First-principles data

Cs2SrSn2S4 in C2/m by PET-OMat-S (machine-learned potential) -> volume 33.6 Å³ per atom
Zr2Se3Te in C2/m by rVV10 -> volume 27.6 Å³ per atom
GaIn3Se4 in Pm-3m by r²SCAN -> volume 24.1 Å³ per atom
Ba2SeS3 in P1 by GGA-PBEsol -> volume 29.2 Å³ per atom
GaAlS2I2 in Pc by rVV10 -> volume 29.6 Å³ per atom
GaIn5Se6 in Cm by rev-vdW-DF2 -> volume 29.0 Å³ per atom
AlZnHf4N2 in P-6m2 by r²SCAN -> volume 15.6 Å³ per atom
PtIr8 in C2/m by r²SCAN -> volume 14.3 Å³ per atom
TaOBr2I in C2/m by rev-vdW-DF2 -> volume 27.6 Å³ per atom
SrCaSi4 in P-3m1 by GGA-PBEsol -> volume 21.9 Å³ per atom
Al3Fe4Mn in P4/mmm by r²SCAN (remark: doubtful: it relaxed to a cell whose proportions differ from the given one's by over 8%) -> volume 12.6 Å³ per atom
HgP2 in Cm by r²SCAN -> volume 23.8 Å³ per atom
Al3InGa2Te6 in Cm by PET-OMat-S (machine-learned potential) -> volume 26.8 Å³ per atom
Bi4Cd3MgNa2Rb2 in Fmm2 by r²SCAN -> volume 34.2 Å³ per atom
Sb2Te3 in C2/m by BEEF-vdW -> volume 35.0 Å³ per atom [expt.: Sb2Te3 (R-3m): volume 31.24 Å³/atom (diffraction)]
Al2PAs in P-1 by PET-OMat-S (machine-learned potential) -> volume 17.4 Å³ per atom